Computed values

Task: estimate the PBE result for an ultrathin sheet of HgGaSSe (in-plane εxx = εyy = +2%).
Answer: density of states N(E) averaged over approximately EF ± 0.2 eV 0.520 states/eV per atom, strain-induced change in total energy 4.973 meV atom⁻¹ and average in-plane stress σ2D (+ tensile, − compressive) 1.456 N/m

Task: estimate the r2SCAN result for rock salt HfN in Fm3̄m, No. 225.
Answer: density of states N(E) averaged over approximately EF ± 0.2 eV 0.298 states/eV per atom, mean Fermi velocity ⟨vF⟩ 11.13 10⁵ m/s, Voigt–Reuss–Hill shear modulus 166.7 GPa, E_VRH 418.2 GPa, elastic stiffness constant C11 614.3 GPa and elastic stiffness constant C12 118.2 GPa
Measurements on HfN (Fm-3m) find a shear modulus of 202 GPa (cubic), a Young's modulus of 420 GPa (ceramic, 298 K, stoichiometric, porosity unknown), a C11 of 679 GPa (rock salt) and a C12 of 119 GPa (rock salt).

Task: estimate the r2SCAN result for Ag₅CuSn₂ in Pmm2, No. 25.
Answer: density of states N(E) averaged over approximately EF ± 0.2 eV 0.260 states/eV per atom

Q: What does vdW-DF-cx give for fluorite-type Al₂Cu?
A: The density of states N(E) averaged over approximately EF ± 0.2 eV is 0.282 states/eV per atom and the mean Fermi velocity ⟨vF⟩ is 11.45 10⁵ m/s.

Q: What does PBE give for VNiGe₂Si₂ in F222, No. 22?
A: The density of states N(E) averaged over approximately EF ± 0.2 eV is 0.824 states/eV per atom.

Task: estimate the RPBE result for CsCl-type CaHg in Pm-3m.
Answer: density of states N(E) averaged over approximately EF ± 0.2 eV 0.628 states/eV per atom and mean Fermi velocity ⟨vF⟩ 7.365 10⁵ m/s

Task: estimate the optB86b-vdW result for SnPtS₂Te₂ in P2/m, No. 10 (+0.75% biaxial strain parallel to (001)).
Answer: density of states N(E) averaged over approximately EF ± 0.2 eV 0.226 states/eV per atom

Q: What does LDA give for Ge₂ScGaTe₅ in P3m1, No. 156?
A: The density of states N(E) averaged over approximately EF ± 0.2 eV is 0.403 states/eV per atom.

Task: estimate the PBEsol result for BaSrRu2O6 in Amm2.
Answer: density of states N(E) averaged over approximately EF ± 0.2 eV 0.655 states/eV per atom

Q: What does r2SCAN give for ordered Sn₀.₅Ge₀.₂₅Si₀.₂₅ in R3m, No. 160?
A: The density of states N(E) averaged over approximately EF ± 0.2 eV is 0.143 states/eV per atom.

Task: estimate the WC result for Li₃In in Fm3̄m, No. 225 (+3% strain applied along the [110] axis).
Answer: density of states N(E) averaged over approximately EF ± 0.2 eV 0.407 states/eV per atom and mean Fermi velocity ⟨vF⟩ 8.301 10⁵ m/s

Q: What does PBE give for CoPd in R3̄m, No. 166 (+2.25% axial strain along [0001] at fixed cross-section)?
A: The density of states N(E) averaged over approximately EF ± 0.2 eV is 1.194 states/eV per atom, the mean Fermi velocity ⟨vF⟩ is 3.362 10⁵ m/s, the spin polarisation in the vicinity of the Fermi level is -74.91 %, the max. atomic spin moment ms is 1.941 μB, the strain-induced change in total energy is 6.555 meV atom⁻¹ and the uniaxial normal stress (compression negative) is 6.851 GPa.
In experiments on unstrained CoPd (phase not stated), the ordered moment is 1.97 μB (for Co, neutron diffraction).

Task: estimate the PBE result for WMo3 in Immm.
Answer: density of states N(E) averaged over approximately EF ± 0.2 eV 0.577 states/eV per atom and mean Fermi velocity ⟨vF⟩ 7.291 10⁵ m/s

Task: estimate the LDA result for Ru₂CoNiAl₄ in Cmmm, No. 65 (-2% biaxial strain parallel to (001)).
Answer: density of states N(E) averaged over approximately EF ± 0.2 eV 0.493 states/eV per atom

Task: estimate the LDA result for NbWSe2Te2 in P3m1 (-1% biaxial strain in the (0001) plane).
Answer: density of states N(E) averaged over approximately EF ± 0.2 eV 0.644 states/eV per atom, strain-induced change in total energy 3.011 meV atom⁻¹ and average in-plane stress (tensile positive) -1.939 GPa

Task: estimate the LDA result for CuCl₂ in P3̄m1, No. 164.
Answer: density of states N(E) averaged over approximately EF ± 0.2 eV 1.212 states/eV per atom, mean Fermi velocity ⟨vF⟩ 1.382 10⁵ m/s, spin polarisation in the vicinity of the Fermi level -85.63 % and max. atomic spin moment ms 0.485 μB
In the lab, CuCl2 (monoclinic layered, C2/m) shows an ordered moment of 0.5 μB (for Cu, 2 K, neutron powder diffraction).

Task: estimate the PBEsol result for LiZrAu2 in Fm-3m (at 2 GPa).
Answer: density of states N(E) averaged over approximately EF ± 0.2 eV 0.664 states/eV per atom and mean Fermi velocity ⟨vF⟩ 4.993 10⁵ m/s

Q: What does LDA give for VNbC2 in P-6m2?
A: The density of states N(E) averaged over approximately EF ± 0.2 eV is 0.539 states/eV per atom and the mean Fermi velocity ⟨vF⟩ is 3.926 10⁵ m/s.

Task: estimate the LDA result for CdI2-type FeBr2 in P-3m1 (-0.5% uniaxial strain along [11-20]).
Answer: density of states N(E) averaged over approximately EF ± 0.2 eV 0.846 states/eV per atom, mean Fermi velocity ⟨vF⟩ 1.254 10⁵ m/s, spin polarisation in the vicinity of the Fermi level -99.97 %, max. atomic spin moment ms 3.471 μB, strain-induced change in total energy 0.084 meV atom⁻¹ and uniaxial normal stress (compression negative) -0.342 GPa
Experimentally, unstrained FeBr2 (hexagonal, P-3m1) has an ordered moment of 4.4 μB (for Fe, neutron diffraction).

Task: estimate the PBEsol result for Ti3GaN4 in Pm-3m.
Answer: density of states N(E) averaged over approximately EF ± 0.2 eV 0.434 states/eV per atom

Q: What does PBEsol give for NaAgZnO₂ in I4mm, No. 107 (at 7.5 gigapascals)?
A: The density of states N(E) averaged over approximately EF ± 0.2 eV is 0.109 states/eV per atom.

Q: What does PBEsol give for ZrTiNb₂N₄ in R3m, No. 160 (+1% biaxial strain parallel to (0001))?
A: The density of states N(E) averaged over approximately EF ± 0.2 eV is 0.392 states/eV per atom, the strain-induced change in total energy is 2.913 meV atom⁻¹ and the average in-plane stress (tensile positive) is 4.578 GPa.

Task: estimate the rev-vdW-DF2 result for Ag3Li3Ga2 in P-6m2.
Answer: density of states N(E) averaged over approximately EF ± 0.2 eV 0.347 states/eV per atom

Task: estimate the PBEsol result for stannite Cu2MnSnS4 in I-42m (+1.5% biaxial strain in the (001) plane).
Answer: density of states N(E) averaged over approximately EF ± 0.2 eV 0.166 states/eV per atom, spin polarisation in the vicinity of the Fermi level 26.01 %, max. atomic spin moment ms 3.793 μB, strain-induced change in total energy 2.141 meV atom⁻¹ and average in-plane stress (tensile positive) 1.163 GPa
Experimentally, unstrained Cu2MnSnS4 (I-42m) has an ordered moment of 4.28 μB (single crystal, for Mn, 2 K, single-crystal neutron diffraction).